First-principles data

Formula  Symmetry  Case  Method  Remark  Result  experimental value
ordered InTe$_{0.5}$Se$_{0.5}$  Ima2  -  vdW-DF-cx  doubtful: it includes the strain energy of another functional's geometry  formation energy -0.38 eV/atom  -
Cd$_{3}$ZnS$_{3}$Te  P3m1  -  DFT (LDA)  doubtful: it includes the strain energy of another functional's geometry  formation energy -0.56 eV/atom  -
Sr2PdLiAs2  P-6m2  -1% uniaxial strain along [010]  DFT (r2SCAN)  -  volume 23.5 Å³/atom  -
Ba3Sb2P  P-62m  -  TM  -  hole mass (harmonic mean over directions) 0.601 m_e  -
Mn$_{2}$Co$_{3}$Au$_{3}$  Pmmm  -  DFT-PBEsol  -  bulk modulus 176 GPa  -
InGa4Al2As7  R3m  -  DFT (LDA)  doubtful: it includes the strain energy of another functional's geometry  formation energy -0.35 eV/atom  -
Mn2CuIn  F-43m  -  DFT (r2SCAN)  -  volume 15.5 Å³/atom  -
Be$_{4}$Hg$_{3}$S$_{6}$Se  R3m  -  PET-OMat-S (machine-learned potential)  -  volume 19.7 Å³/atom  -
NbW  Cmmm  -  vdW-DF3-opt2  -  volume 16.7 Å³/atom  -
chalcopyrite MgGeP$_{2}$  -  pressurized to 3 GPa  hybrid DFT (HSE06)  -  volume 21.1 Å³/atom  -
Ru7Sn3  C2/m  -  DFT (r2SCAN)  -  density 11.43 g/cm³; mean distance to the nearest neighbour 2.618 Å; lattice constant a 12.99 Å; lattice constant b 4.506 Å; lattice constant c 5.443 Å; β of the conventional cell 104.0 °  -
Sr3ZnTaNbO9  P3m1  -  G0W0+BSE  -  binding energy of the lowest direct exciton 0.721 eV; energy of the lowest bright exciton 4.628 eV; refractive index at 589 nm with excitons 2.171  -
Ag2GeS3  Cmc21  +2.4% biaxial strain in the (100) plane  DFT-PBEsol  -  energy relative to the unstrained cell 6.137 meV/atom; mean in-plane stress, positive in tension 1.954 GPa  -
HfCr$_{6}$P$_{4}$  P$\bar{6}$m2  -  DFT-PBEsol  -  density of states within about 0.4 eV of the Fermi level 1.049 states/eV per atom; shear modulus (Hill average) 100.7 GPa; Young's modulus (Hill average) 264.8 GPa; elastic constant C11 368.4 GPa; elastic constant C12 199.8 GPa; elastic constant C13 178.6 GPa  -
Co5Ge  P-3m1  at 10 GPa  hybrid DFT (HSE06)  -  density of states within about 0.2 eV of the Fermi level 0.355 states/eV per atom; spin polarisation near the Fermi level -36.59 %; largest spin moment on one atom 2.187 μB  -
C$_{6}$H$_{10}$N$_{22}$O$_{4}$  P$\bar{1}$  pressurized to 3 GPa  DFT (LDA)  -  volume 8.1 Å³/atom  C6H10N22O4 (P-1) at ambient pressure: volume 10.11 Å³/atom (173 K, diffraction)
Re$_{2}$GaC  P6$_{3}$/mmc  pressurized to 2.5 GPa  DFT (r2SCAN)  -  volume 12.4 Å³/atom  -
NbTe3  P21/m  -  r2SCAN+D3(BJ)  -  mean distance from the Te site to its first shell of neighbours 2.962 Å  -
TiVO4  C2/m  -  hybrid DFT (HSE06)  -  largest spin moment on one atom 1.000 μB  -
Sr$_{2}$Ga$_{2}$Se$_{5}$  Ima2  -  evGW@r2SCAN  -  theoretical smallest direct gap 1.235 eV  -
CsHgScF$_{6}$  P312  -  hybrid DFT (HSE06)  -  theoretical band gap 5.40 eV  -
B$_{5}$PAs$_{2}$Sb$_{2}$  I$\bar{4}$m2  -  SCAN+rVV10  -  volume 14.8 Å³/atom  -
Pb$_{2}$CGe  R3m  -0.75% axial strain in the [0001] direction  DFT (r2SCAN)  -  density of states within about 0.2 eV of the Fermi level 0.213 states/eV per atom; mean Fermi velocity 5.735 10⁵ m/s; energy relative to the unstrained cell 0.480 meV/atom; uniaxial stress, positive in tension -0.716 GPa  -
ScHfAu$_{4}$Si$_{2}$  Amm2  (001)-plane biaxial strain: -0.8%  hybrid DFT (HSE06)  -  theoretical band gap 0.00 eV  -